[DFT (PBEsol)] rhombohedral CoZnO3 (cobalt zinc oxide) (space group R-3, No. 148): net moment = 0.20 μB/atom
[HSE06@PBE] W2MoTe6 (tungsten molybdenum telluride), free-standing 2D crystal: electron affinity = 3.19 eV
[DFT (PBEsol)] orthorhombic KCuO2 (potassium cuprate(III)) (space group Cmcm, No. 63): lowest optical phonon at the zone centre (negative if imaginary) = 89.06 cm⁻¹
[DFT (PBEsol)] monoclinic InCu7O4 (indium copper oxide) (space group P2/m, No. 10), +1% axial strain in the [001] direction: lattice constant a = 4.259 Å, lattice constant b = 5.743 Å, lattice constant c = 6.899 Å, density = 6.249 g/cm³, mean distance to the nearest neighbour = 1.891 Å, shortest distance from Cu to its first shell of neighbours = 1.830 Å
[r2SCAN meta-GGA] anatase hafnium oxide (space group I4_1/amd, No. 141): volume = 13.8 Å³/atom; vs expt.: HfO2 (P21/c): volume 11.53 Å³/atom (diffraction)
[MS2] B32 sodium thallide: computed band gap = 0.00 eV
[HSE06@PBE] La4N2S3 (space group Pnnm): computed band gap = 2.11 eV
[DFT (PBE)] Sr2ZrOsO6 (space group P4/mmm): density of states within about 0.2 eV of the Fermi level = 0.326 states/eV per atom, spin polarisation near the Fermi level = 3.72 %, largest spin moment on one atom = 0.252 μB
[r2SCAN meta-GGA] monoclinic TiNb2TaC4 (titanium niobium tantalum carbide) (space group P2/m, No. 10), +1.6% equibiaxial strain in (010): longest distance from Ta to its first shell of neighbours = 2.244 Å, strain normal to the (010) plane = -0.875 %
[MACE-MPA-0 (machine-learned potential)] K2InGaSe4 (space group I-42m) (remark: without LO-TO splitting): top optical phonon = 235 cm-1
[DFT (PBEsol)] tetragonal W3MoS12 (tungsten molybdenum sulfide) (space group P4/mmm, No. 123) (remark: doubtful): density of states within about 0.4 eV of the Fermi level = 0.599 states/eV per atom
[DFT (PBEsol)] hexagonal molybdenum disilicide: lattice constant a = 4.577 Å, lattice constant c = 6.569 Å, density = 6.359 g/cm³, mean distance to the nearest neighbour = 2.552 Å, shortest distance from Mo to another atom = 2.563 Å; vs expt.: a = 4.596, c = 6.55 Å (CrSi2 type, hexagonal, 300 K), density 6.29 g/cm³ (C40, hexagonal, X-ray)
[DFT (PBE)] Mn6GeSi (space group P4/mmm), on the lattice of Ru6GeSi: density of states within about 0.2 eV of the Fermi level = 0.908 states/eV per atom, spin polarisation near the Fermi level = -38.28 %, largest spin moment on one atom = 3.036 μB
[WC] tetragonal Al-Rh compound Al2Rh (space group P4/mmm, No. 123), at the lattice parameters of Al2Cu: density of states within about 0.2 eV of the Fermi level = 0.429 states/eV per atom, mean Fermi velocity = 7.190 10⁵ m/s
[rev-vdW-DF2] rhombohedral Al1 B1 N2 (space group R3m, No. 160), 5 GPa: volume = 8.1 Å³/atom
[rev-vdW-DF2] monoclinic Hg2SO4 (mercurous sulfate) (space group P2/c, No. 13), -2% equibiaxial strain in (001): volume = 16.8 Å³/atom; vs expt.: unstrained Hg2SO4 (P2/c): volume 16.61 Å³/atom (diffraction)
[DFT (PBE)] Mg2Cd2TeSe3 (space group R3m): hole mass (harmonic mean over directions) = 0.409 m_e
[HSE06 hybrid DFT] S1 Se1 Sn1, free-standing 2D crystal, at the lattice parameters of TiSSe: computed band gap = 0.98 eV
[PET-OMat-S (machine-learned potential)] HfCrCSi (space group R3m): elastic constant C44 = 35.31 GPa, Poisson's ratio (Hill average) = 0.358, longitudinal speed of sound in a polycrystal = 5.196 km/s, transverse speed of sound in a polycrystal = 2.446 km/s, elastic Debye temperature = 346.3 K
[r2SCAN meta-GGA] orthorhombic W-Ru-Cu-Al compound WRuCuAl (space group Pmmm, No. 47), 7.5 GPa: lattice constant a = 2.945 Å, lattice constant b = 4.273 Å, lattice constant c = 4.300 Å, density = 11.52 g/cm³, mean distance to the nearest neighbour = 2.595 Å, shortest distance from Al to its first shell of neighbours = 2.595 Å
[AM05] L12 NiAu3: bulk modulus = 183 GPa
[r2SCAN meta-GGA] La2In (space group P63/mmc): density of states within about 0.2 eV of the Fermi level = 1.372 states/eV per atom
[PET-OMAD-S (machine-learned potential)] rhombohedral Nb-W-Al compound Nb3W3Al2 (space group R32, No. 155): lowest optical phonon at the zone centre (negative if imaginary) = 89.85 cm⁻¹
[SevenNet-0 (machine-learned potential)] tetragonal Ca2RhVO6 (calcium rhodium vanadium oxide) (space group P4/mmm, No. 123): lowest optical phonon at the zone centre (negative if imaginary) = -142.0 cm⁻¹
[PBE+U] Sr2CoAlO5 (space group Ima2): lattice constant a = 15.30 Å, lattice constant b = 5.772 Å, lattice constant c = 5.434 Å
[WC] orthorhombic PtNi3Si4 (platinum nickel silicide) (space group Cmc2_1, No. 36): density of states within about 0.4 eV of the Fermi level = 0.285 states/eV per atom
[PW91] cubic Zr3VN4 (zirconium vanadium nitride) (space group Pm-3m, No. 221): density of states within about 0.4 eV of the Fermi level = 0.281 states/eV per atom, largest spin moment on one atom = 1.847 μB
[DFT (PBEsol)] rhombohedral Ti-Nb-Co compound Ti3NbCo8 (space group R3m, No. 160), +3% equibiaxial strain in (11-20) (remark: doubtful): mean distance to the nearest neighbour = 2.442 Å, shortest distance from Nb to its first shell of neighbours = 2.697 Å
[r2SCAN+rVV10] Sn3C2Ge (space group Cm): density of states within about 0.4 eV of the Fermi level = 0.108 states/eV per atom
[r2SCAN meta-GGA] orthorhombic Br2 Cl3 Cs2 I1 Pb2 (space group Pmm2, No. 25): computed band gap = 1.97 eV
[DFT (PBEsol)] monoclinic NiNbO4 (nickel niobium oxide) (space group P2/c, No. 13): energy of formation = -1.85 eV/atom
[DFT (PBE)] WSiC2 (space group P63mc): density of states within about 0.2 eV of the Fermi level = 0.354 states/eV per atom